First-principles data

compound  symmetry  system  functional  remark  result  experiment
hcp Cu  -  -  EAM (force field)  -  lowest ω_opt(Γ) (< 0 if imaginary) 88.67 cm⁻¹  -
Cd8S7Se  P3m1  +3% uniaxial strain along [1-100]  DFT (LDA)  -  strain energy E_s 3.574 meV per atom; axial stress under uniaxial loading (tensile positive) 1.608 GPa  -
OPb  #225  -  MS2  doubtful: it includes the strain energy of another functional's geometry  total-energy difference E − E_Cmce 148.3 meV per atom  -
MnMoO6Sr2  #225  external pressure of 2 GPa  DFT (PBEsol)  -  unit-cell parameter a 7.680 angstrom; mass density 6.189 g/cc; mean distance to the closest neighbouring atom 2.063 angstrom; Mn-site bond length averaged over the 6 nearest neighbours 1.894 angstrom  MnMoO6Sr2 ((NH4)3FeF6 type, Fm-3m) at ambient pressure: density 5.516 g/cm³ (X-ray density); MnMoO6Sr2 (rock-salt-ordered double perovskite, Fm-3m) at ambient pressure: a = 8.006 Å
Te  #221  (001) in-plane biaxial strain of -3.6%  DFT (PBE)  -  cell volume per atom 31.5 Å³ per atom  unstrained Te (P3121): volume 33.94 Å³/atom (diffraction)
CsLiClBr  R3m  at 1 GPa  WC  doubtful  harmonic mean of the directional hole effective masses 1.216 m_e  -
BN3ScY  #6  -  MACE-MPA-0 (machine-learned potential)  doubtful: it relaxed to a cell whose proportions differ from the given one's by over 8%  lowest ω_opt(Γ) (< 0 if imaginary) -410.8 cm⁻¹  -
CSiSnTi  #25  -  DFT (r2SCAN)  -  net spin moment 0.37 μB per atom  -